As measured, Ag2BaGeS4 (I-42m) has a volume of 23.36 Å³/atom (diffraction).
Task: estimate the hybrid DFT (HSE06) result for Ag2BaGeS4 (space group I-42m).
Answer: volume 24.0 Å3/atom

Q: What does DFT (r2SCAN) give for tetragonal lithium lanthanum orthosilicate (space group I-4)?
A: The net magnetic moment μ is 0.00 μB/atom.

Q: What does DFT (r2SCAN) give for monoclinic ordered In0.5Al1.5Se3 (space group Pc)?
A: The net magnetic moment μ is 0.00 μB/atom.

Q: What does DFT (r2SCAN) give for tetragonal La2Fe2O3S2 (space group I4/mmm)?
A: The volume is 16.2 Å3/atom.

Task: estimate the DFT (PBE) result for cubic Cs2GeBr6 (space group Fm-3m).
Answer: crystallographic density Dx 3.98 g/cc, energy relative to competing phases 16 meV/atom and cohesive energy Ec 2.63 eV/atom

Q: What does a fit to the RPA's screening (on r2SCAN's bands) give for hexagonal Ca2CuZn2P3 (space group P63/mmc)?
A: The screening wave vector is 1.28 Å⁻¹.

Task: estimate the a study of an altermagnet's splitting in HSE06 (with r2SCAN+rVV10's k-mesh correction) result for orthorhombic KOsWO6 (space group Ima2).
Answer: HSE06 mean altermagnetic band splitting 0.015 eV

Task: estimate the DFT (r2SCAN) result for orthorhombic TaNbCo (space group Fmmm).
Answer: E_f -0.14 eV/atom